First-principles data

According to RPA@PBEsol, CaAu3Ni2 (P6/mmm) (remark: doubtful: it includes the strain energy of another functional's geometry) has a formation energy per atom of -0.23 eV/atom.
According to PBEsol, Nb3MoAl4 (P-1) has a formation energy per atom of -0.17 eV/atom.
According to BEEF-vdW, LaTa2Fe3 (P4/mmm) (FM ordering) (remark: doubtful: it includes the strain energy of another functional's geometry) has a formation energy per atom of 0.03 eV/atom.
In experiments on IrGe (Pnma), the formation enthalpy is -66.21 kJ/mol (direct synthesis calorimetry). According to vdW-DF-cx, IrGe (P63mc) (remark: doubtful: it includes the strain energy of another functional's geometry) has a formation energy per atom of 0.48 eV/atom.